DFT results

Crystal  Space group  System  Functional  Remark  Result  lab value
Nb2AgB6  P6/mmm  -  DFT-LDA  -  volume 9.2 Å³/atom  -
α-nitrogen (N)  -  -  rVV10  without LO-TO splitting  highest zone-center phonon 2366 cm-1  highest zone-centre phonon = 2328 cm⁻¹ (Raman)
ZnNiLa2  Amm2  under an applied pressure of 1.5 GPa  DFT (PBEsol)  without LO-TO splitting  highest zone-center phonon 189 cm-1  -
GaSn2La3  P-3m1  -  DFT (PBEsol)  -  density 7.010 g/cm³; mean distance to the nearest neighbour 3.286 Å; lattice constant a 5.471 Å; lattice constant c 6.615 Å; mean distance from the Sn site to its 14 nearest neighbours 3.570 Å  -
AlAgRb2Cl6  Fm-3m  -  DD-r²SCANH  -  calculated band gap 5.60 eV  -
WZrSe2Te2  P3m1  -  DFT-LDA  -  formation energy -0.57 eV/atom  -
LuBaO6Br  P312  under an applied pressure of 6 GPa  r²SCAN+D3(BJ)-ATM  -  volume 14.5 Å³/atom  -
Cd8SeTe7  P-4m2  -  DFT (PBEsol)  -  hole mass (harmonic mean over directions) 0.134 m_e; shear modulus (Hill average) 14.26 GPa; Young's modulus (Hill average) 38.48 GPa; elastic constant C11 65.65 GPa; elastic constant C12 25.36 GPa  -
Ag2SiSeTe2  Cmc21  -  PET-MAD-S 1.6 (machine-learned potential)  -  lowest optical phonon at the zone centre (negative if imaginary) 14.94 cm⁻¹  -
PtIrNiNb  Pmmm  -  PET-OMat-S (machine-learned potential)  -  bulk modulus 251 GPa  -
Zn2TeSe  Cm  biaxial ε_∥ = +1.6%, (001) plane  DFT (PBEsol)  doubtful  mean electronic relative permittivity 6.908; long-wavelength refractive index (mean over directions) 2.628  -
Ru6WNbSi4  I4/mmm  under an applied pressure of 2 GPa  rev-vdW-DF2  -  volume 13.4 Å³/atom  -